{"formula": "(100)-oriented ScHf2Si2 surface", "sg": "P4/mbm", "case": "7.0 Å thick film", "xc": "HSE03+SOC", "calculated E_gap [eV]": 0.0}
{"formula": "Zr3ZnIn2", "sg": "P4/mmm", "xc": "GGA-PBEsol", "calculated E_gap [eV]": 0.0}
{"formula": "La5Ga4Al", "sg": "P4/mmm", "case": "(101) surface, 3.6 Å film", "xc": "GGA-PBEsol", "calculated E_gap [eV]": 0.0}
{"formula": "(010)-oriented V5Ru6Si surface", "sg": "Cmmm", "case": "19.0 Å thick film", "xc": "GGA-PBEsol", "calculated E_gap [eV]": 0.0}
{"formula": "(100)-oriented theta-Al2O3 surface", "sg": "C2/m", "case": "5.7 Å thick film", "xc": "HSE06@PBE", "calculated E_gap [eV]": 6.2, "lab value": "bulk Al2O3 (θ, C2/m): band gap = 7.4 eV"}
{"formula": "FrK2Ag2AuBi2", "sg": "C2/m", "xc": "HSE", "calculated E_gap [eV]": 1.4}
{"formula": "Sb4Se3Te3", "sg": "Immm", "xc": "HSEsol", "calculated E_gap [eV]": 0.0, "lab value": "Sb2Se1.5Te1.5 (alloy): optical gap = 0.09 eV (optical properties)"}
{"formula": "Sc4PdCu2Ga", "sg": "R-3m", "case": "(10-10) surface, 5.3 Å film", "xc": "HISS", "calculated E_gap [eV]": 0.0}
{"formula": "Sc3ZnO", "sg": "Pm-3m", "xc": "r²SCAN", "calculated E_gap [eV]": 0.0}
{"formula": "β-B2O3", "sg": "Cmc21", "xc": "HSE", "calculated E_gap [eV]": 10.6, "lab value": "B2O3 (phase not stated): band gap = 9.0 eV"}
{"formula": "RuPdAl2", "sg": "Cmmm", "xc": "PBEsol+DMFT", "calculated E_gap [eV]": 0.0}
{"formula": "(11-20)-oriented Ca2MgO3 surface", "sg": "P-3m1", "case": "8.1 Å thick film", "xc": "HSE", "calculated E_gap [eV]": 3.4}
{"formula": "In2Te5", "sg": "C2/m", "case": "ultrathin sheet, 2L", "xc": "rVV10", "calculated E_gap [eV]": 0.8}
{"formula": "(101)-oriented PdAg4Zn5 surface", "sg": "P4/mmm", "case": "6.0 Å thick film", "xc": "GGA-PBEsol", "calculated E_gap [eV]": 0.0}
{"formula": "AlB2-type CrB2", "sg": "P6/mmm", "xc": "HSE", "calculated E_gap [eV]": 0.0, "lab value": "band gap = 0 eV (a metal, no gap)"}
{"formula": "(10-10)-oriented YScPd surface", "sg": "P-62m", "case": "18.3 Å thick film", "xc": "HSE", "calculated E_gap [eV]": 0.0}
{"formula": "(100)-oriented Pd8InAl2 surface", "sg": "C2/m", "case": "12.9 Å thick film", "xc": "HSE", "calculated E_gap [eV]": 0.0}
{"formula": "EuCo2Si2", "sg": "I4/mmm", "xc": "r²SCAN", "calculated E_gap [eV]": 0.0, "lab value": "band gap = 0 eV (a metal, no gap)"}
{"formula": "Al2BiSbO8", "sg": "Cmmm", "case": "(100) surface, 9.6 Å film", "xc": "LDA", "calculated E_gap [eV]": 0.0}
{"formula": "(110)-oriented TiNi4Al5 surface", "sg": "P4/mmm", "case": "6.0 Å thick film", "xc": "HSE", "calculated E_gap [eV]": 0.0}
{"formula": "(110)-oriented Hf2RuZn surface", "sg": "P4/mmm", "case": "13.6 Å thick film", "xc": "HSEsol", "calculated E_gap [eV]": 0.0}
{"formula": "NiGeO3", "sg": "R-3", "xc": "HSE03", "calculated E_gap [eV]": 4.5}
{"formula": "W2S3Te", "sg": "C2/m", "case": "sheet, 2 layers", "xc": "rVV10", "calculated E_gap [eV]": 0.9}
{"formula": "LaZn2GeC", "sg": "Cmcm", "xc": "AM05", "calculated E_gap [eV]": 0.0}
{"formula": "(001)-oriented Ru6Al5P surface", "sg": "Immm", "case": "18.8 Å thick film", "xc": "HSE12s", "calculated E_gap [eV]": 0.0}
{"formula": "Cd2Zn2S3Te", "sg": "R3m", "case": "(11-20) surface, 4.0 Å film", "xc": "WC", "calculated E_gap [eV]": 2.7}
{"formula": "(100)-oriented InGa2As2Sb surface", "sg": "I-4m2", "case": "10.5 Å thick film", "xc": "optPBE-vdW", "calculated E_gap [eV]": 0.4}
{"formula": "hcp Al", "sg": "P63/mmc", "case": "(10-11) surface, 6.5 Å film", "xc": "HSE", "calculated E_gap [eV]": 0.0, "lab value": "bulk Al (phase not stated): band gap = 0 eV (a metal, no gap)"}
{"formula": "BaMgO2", "sg": "Pnma", "xc": "HSE", "calculated E_gap [eV]": 4.8}
{"formula": "ZrNbTaAu2", "sg": "Cmcm", "xc": "HSE12", "calculated E_gap [eV]": 0.0}
{"formula": "Mg2AgGaSe4", "sg": "I-42m", "case": "(100) surface, 14.9 Å film", "xc": "GGA-PBEsol", "calculated E_gap [eV]": 1.0}
{"formula": "(110)-oriented MgVRu2 surface", "sg": "P4/mmm", "case": "6.3 Å thick film", "xc": "HISS", "calculated E_gap [eV]": 0.0}